In$_{3}$NAs$_{2}$ (Imm2, No. 44) by DFT (r2SCAN) => volume 23 Å³ per atom
MgAl2ZrO6 (R32) by MACE-MPA-0 (machine-learned potential) => volume 10 Å³ per atom
Li$_{3}$SbTe$_{3}$S (R3m, No. 160) by SevenNet-l3i5 (machine-learned potential) => volume 35 Å³ per atom
zinc-blende cadmium selenide (F$\bar{4}$3m, No. 216), at 8 GPa by PBEsol+D3(BJ) => volume 24 Å³ per atom; vs observed: CdSe (P63mc) at ambient pressure: volume 28.05 Å³/atom (diffraction)
CoFe (Pmm2, No. 25), biaxially strained by -3% in the (001) plane by MACE-MPA-0 (machine-learned potential) => volume 11 Å³ per atom; vs observed: unstrained CoFe (Pm-3m): volume 11.66 Å³/atom (diffraction)
InGa2Sb3 (P3m1) by RPBE => volume 33 Å³ per atom
ThAu$_{2}$ (P6/mmm, No. 191), at 6 GPa by SevenNet-0 (machine-learned potential) => volume 22 Å³ per atom; vs observed: ThAu2 (P6/mmm) at ambient pressure: volume 22.25 Å³/atom (diffraction)
Sb (antimony) (P6$_{3}$/mmc, No. 194) by PBEsol+D3(BJ) => volume 27 Å³ per atom; vs observed: volume 25.11 Å³/atom (diffraction)